Computed values

According to vdW-DF-cx, fluorite-type CoSi2 (space group Fm-3m) (at 20 GPa) has an average volume per atom of 11.7 Å³/atom. As measured, CoSi2 (Fm-3m) at ambient pressure has a volume of 12.87 Å³/atom (diffraction).
At the DFT (PBEsol) level, beta-lithium antimonide (under uniaxial strain of -1.6% in the [110] direction) shows a density ρ of 3.497 g cm⁻³, a mean nearest-neighbour distance of 2.792 angstrom, a shortest Sb–neighbor distance in the first coordination shell of 2.792 angstrom, a maximum first-shell Sb–neighbour separation r_max of 2.812 angstrom and a mean strain normal to the load axis of 0.322 %. When unstrained Li3Sb (β, Fm-3m) is measured, the density is 3.29 g/cm³.
According to DFT (PBEsol), CdZnS₂ (space group P6₃mc) has a m_e* of 0.14 m_0.
At the DFT-LDA level, CdHgS2 (space group P3m1) (at 4 GPa) shows an average volume per atom of 23.2 Å³/atom.
At the GFN1-xTB (tight binding) level, InAl₂P₂As (space group P3m1) (remark: without LO-TO splitting) shows a highest phonon wavenumber at q = 0 (without LO–TO splitting) of 413 cm⁻¹.
At the DFT (PBEsol) level, cubic barium fluoride (space group Fm3̄m) (at p = 2 GPa) shows an a of 6.070 angstrom, a density ρ of 5.208 g cm⁻³, a mean nearest-neighbour distance of 2.628 angstrom, a shortest Ba–neighbor distance in the first coordination shell of 2.628 angstrom, a maximum first-shell Ba–neighbour separation r_max of 2.628 angstrom and a relative volume change of -2.964 %. As measured, BaF2 (Fm-3m) at ambient pressure has a = 6.19 Å. As measured, BaF2 (fluorite, Fm-3m) at ambient pressure has a density of 4.886 g/cm³ (298 K, X-ray density).
According to DFT (PBE), beta-lanthanum has an average volume per atom of 37.7 Å³/atom. Measurements on La (Fm-3m) find a volume of 37.13 Å³/atom (diffraction).
According to DFT-LDA, PbPtSeTe (space group R3m) has a formation enthalpy of -0.26 eV atom⁻¹.
At the HSE06@PBE level, 3C-silicon carbide (space group F4̄3m) (-3.6% equibiaxial strain in (001)) shows a calculated minimum direct energy gap of 5.758 eV. In experiments on unstrained SiC (cubic, F-43m), the smallest direct gap is 6.0 eV (300 K).
At the DFT (PBEsol) level, HfZrC₂ (space group R3̄m) shows a density of states N(E) averaged over approximately E_F ± 0.2 eV of 0.149 states/eV per atom, an unscreened plasma energy averaged over polarisation directions of 3.314 eV, a ħω_p,ab of 3.308 eV, an intraband plasma frequency ω_p (E ∥ c) of 3.326 eV, a bulk resistivity × MFP, directional mean of 30.34 10⁻¹⁶ Ω m² and a ρλ perpendicular to the c-axis of 30.45 10⁻¹⁶ Ω m².
According to DFT-LDA, Al₃PAs₂ (space group I4̄m2) has a hole effective mass (harmonic mean over directions) of 0.267 m_0, a Hill shear modulus of 43.26 GPa, a VRH-averaged elastic modulus E of 110.0 GPa, an elastic stiffness coefficient c11 of 147.0 GPa and an elastic stiffness coefficient c12 of 33.70 GPa.
At the r2SCAN meta-GGA level, AuCu3-type YPt₃ (+2% (001) biaxial strain, out-of-plane dimension fixed) shows a lowest Γ-point phonon frequency excluding acoustic modes (imaginary reported as negative) of 101.1 cm⁻¹.